We ran LDA on tetragonal MnPtSb (I-4m2) (remark: not the ground state) and found that its formation energy is -0.1 eV atom⁻¹.
We ran PBEsol on tetragonal SnS2 (P4_2/mnm) and found that its cell parameter a is 6.071 Å, its unit-cell edge length c is 3.785 Å, its density ρ is 4.352 g cm⁻³ and its nearest-neighbor distance averaged over all atoms is 2.517 Å. As measured, SnS2 (P-3m1) has a density of 4.5 g/cm³ (288 to 298 K).
We ran PBE on VO2(R) (initial structure: rutile) and found that its DOS within ~0.4 eV of E_F is 0.544 states/eV per atom, its spin polarization near the Fermi level is 85.15 %, its highest spin magnetic moment among all atomic sites is 0.839 μB and its relative total energy (I4/mmm phase taken as zero) is 13.11 meV/atom.
When monoclinic Ni4GeSi3 (Pm) is calculated with PET-OMat-S (machine-learned potential), the min. optical phonon freq. at Γ (imag. as negative) is 137.8 cm-1.
When rhombohedral Sb2Te3 (R-3m) (-1.5% (0001) biaxial strain) is calculated with MACE-MPA-0+D3(BJ) (machine-learned potential), the atomic volume is 31 Å3/atom. In the lab, unstrained Sb2Te3 (R-3m) shows a volume of 31.97 Å³/atom (302 K, diffraction).
When Ti2SnGeO8 (Cmm2) is calculated with LDA (remark: doubtful: it includes the strain energy of another functional's geometry), the formation energy is -2.8 eV atom⁻¹.
When HfZr2TiO8 (Pm) (-0.5% biaxial strain in the (010) plane) is calculated with PBE, the atomic volume is 11 Å3/atom.
When ZrSiSe4 (P-4m2) (at 4 GPa) is calculated with PBEsol, the atomic volume is 21 Å3/atom.
We ran PBE on Zr2V3N5 (R-3m) and found that its cell parameter a is 3.073 Å, its unit-cell edge length c is 37.01 Å, its density ρ is 6.670 g cm⁻³ and its nearest-neighbor distance averaged over all atoms is 2.143 Å.
We ran PBE0@PBE on zinc-blende BP (F-43m) and found that its calculated minimum direct band gap is 4.983 eV. In the lab, BP (F-43m) shows a smallest direct gap of 4.25 eV (film, photo- and electroreflectance).
When tetragonal In3AsSb2 (I-4m2) (+0.75% (100) biaxial strain) is calculated with PBEsol, the elastic strain energy is 0.939 meV/atom and the avg. in-plane stress (+ = tension) is 0.641 GPa.
We ran rev-vdW-DF2 on monoclinic MgSnO2 (Cm) and found that its effective mass of electrons is 0.45 m0.
We ran revPBE on rock-salt HfN (Fm-3m) (+2.25% biaxial strain in the (001) plane, other dimensions held) and found that its DOS within ~0.2 eV of E_F is 0.329 states/eV per atom and its mean magnitude of the group velocity on the Fermi surface is 10.11 10⁵ m/s.
We ran PET-OMat-S (machine-learned potential) on LuGa3 (Pm-3m) (+1.5% uniaxial strain along [111]) and found that its elastic strain energy is 1.126 meV/atom and its stress along the uniaxial loading direction (positive for tension) is 1.236 GPa.
When hexagonal Ti2SiGe (P-6m2) (+2% (11-20) biaxial strain) is calculated with LDA (remark: doubtful), the DOS within ~0.2 eV of E_F is 0.593 states/eV per atom.
When trigonal Hf2TaSi3C6 (P3m1) is calculated with PET-MAD-S 1.6 (machine-learned potential), the bulk elastic modulus is 186 GPa.
When monoclinic HgCd3S3Se (Pm) (+3% [001] uniaxial strain) is calculated with PBEsol, the largest Hg–ligand distance in the first coordination shell is 2.640 Å and the ⟨ε_⊥⟩ is -1.088 %.
When rhombohedral Ni2Co2RuSi10 (R3m) is calculated with PBEsol, the formation energy is -0.5 eV atom⁻¹.
When trigonal Al2Ta3Ti3C4 (P3m1) (+0.5% (10-10) biaxial strain) is calculated with MACE-MPA-0 (machine-learned potential), the atomic volume is 13 Å3/atom.
When tetragonal Al2PAs (P-4m2) (at the lattice parameters of Ga2PAs) is calculated with revPBE, the calculated E_g is 1.4 eV.
We ran r2SCAN on rhombohedral AlScN2 (R-3m) (remark: doubtful: it includes the strain energy of another functional's geometry) and found that its formation energy is -1.8 eV atom⁻¹.
When tetragonal BiOBr (P4/nmm) is calculated with PBE+D3(BJ), the calculated E_g is 2.2 eV. In the lab, it shows a band gap of 2.75 eV.
We ran CHGNet 0.3.0 (machine-learned potential) on orthorhombic VTi2HfO8 (Pmmm) (-1% [001] uniaxial strain) and found that its atomic volume is 11 Å3/atom.
When tetragonal ZrSi5N8 (I-4) (-0.8% [100] uniaxial strain) is calculated with GFN1-xTB (tight binding), the elastic strain energy is 0.217 meV/atom and the stress along the uniaxial loading direction (positive for tension) is -0.762 GPa.